ilmenite sodium niobate | PBEsol | calculated band gap 4.1 eV [experiment: NaNbO3 (Pbcm): band gap = 3.48 eV]
baddeleyite-type hafnium oxide | r2SCAN | calculated band gap 4.6 eV [experiment: band gap = 5.7 eV (monoclinic)]
(0 1 0) orthorhombic Cr₃VB₃C surface (space group Amm2, No. 38), t_film = 4.4 Å | LDA (remark: doubtful) | calculated band gap 0.0 eV
ScNbGa2, (110) film, about 8 Å thick, with Hf for the outermost Nb | WC | calculated band gap 0.0 eV
FeGa3 (space group P42/mnm), (001) surface, 9.7 Å film | SCAN | calculated band gap 0.0 eV
(1 0 0) monoclinic CuNi surface (space group C2/m, No. 12), t_film = 16.2 Å | revPBE | calculated band gap 0.0 eV
monoclinic ordered Cd₀.₂₅Hg₀.₂₅Mg₀.₃₇₅Zn₀.₁₂₅Se (space group Cm, No. 8) | PBEsol | calculated band gap 0.7 eV
trigonal GeSSe (space group P3m1, No. 156), two-dimensional structure, 3-layer stack | HSE06 (remark: doubtful: the step to a band edge, which was taken from another method's bands, may not hold here) | calculated band gap 0.5 eV
PbCd2S3 (space group Imm2) | HSE06@PBE | calculated band gap 2.4 eV
orthorhombic ordered PdSi₀.₅Ge₀.₅ (space group Pmc2₁, No. 26) | PBEsol | calculated band gap 0.0 eV
(112̄0) trigonal Hg₂CdS₃ surface (space group P3m1, No. 156), t_film = 6.2 Å | PBEsol | calculated band gap 1.1 eV
orthorhombic Nb₄N₃ (space group Fmmm, No. 69) | PBEsol | calculated band gap 0.0 eV [experiment: NbN0.75 (alloy): band gap = 0 eV (metallic, no gap)]
(0 0 1) cubic strontium disilicide surface, t_film = 8.2 Å | PBE+D3(BJ) | calculated band gap 0.0 eV [experiment: bulk SrSi2 (SrSi2 type, P4332): band gap = 0.04 eV (thermal gap from carrier density at 180-300 K, Hall carrier density)]
(1 1 0) tetragonal silicon disulfide surface (space group I4̄2d, No. 122), t_film = 10.0 Å | HSE06@PBE | calculated band gap 3.6 eV
(1 0 0) tetragonal MnWAs surface (space group P4/nmm, No. 129), t_film = 9.4 Å | PBE (remark: doubtful) | calculated band gap 0.0 eV
PbGeC2 (space group P3m1) | r2SCAN | calculated band gap 0.4 eV
(1 1 0) zinc-blende Si₀.₅Ge₀.₅ surface, 17.7 Å slab, dangling bonds saturated with H | HSE06@PBE | calculated band gap 1.4 eV [experiment: Si0.5Ge0.5 (alloy, amorphous): optical gap = 1.45 eV (film, hydrogenated a-Si,Ge:H, about 50 at.% Ge, glow discharge, Tauc plot)]
rhombohedral Al₂InLuO₆ (space group R3, No. 146) | HSE06@PBE | calculated band gap 4.6 eV
yttrium monosulfide (YS), film, in (001) orientation,, thickness ~11 Å, Sc replacing the outermost Y atoms | PBEsol | calculated band gap 0.0 eV
orthorhombic NbTiZrN₃ (space group Imm2, No. 44) | PBEsol | calculated band gap 0.0 eV
(112̄0) ferroelectric lithium tantalate surface, t_film = 5.1 Å | r2SCAN | calculated band gap 4.4 eV [experiment: bulk LiTaO3 (R3c): band gap = 4.8 eV (powder, UV-vis diffuse reflectance)]
orthorhombic SiGe₂N₄ (space group Imma, No. 74) | GLLB-SC | calculated band gap 4.1 eV
rhombohedral ordered Sr₀.₅Ca₀.₅Br₂ (space group R3̄m, No. 166) | rev-vdW-DF2 | calculated band gap 3.8 eV
(1 1 0) tetragonal ordered Sc₀.₈Al₀.₂N surface (space group I4/mmm, No. 139), t_film = 6.7 Å | PBE | calculated band gap 0.5 eV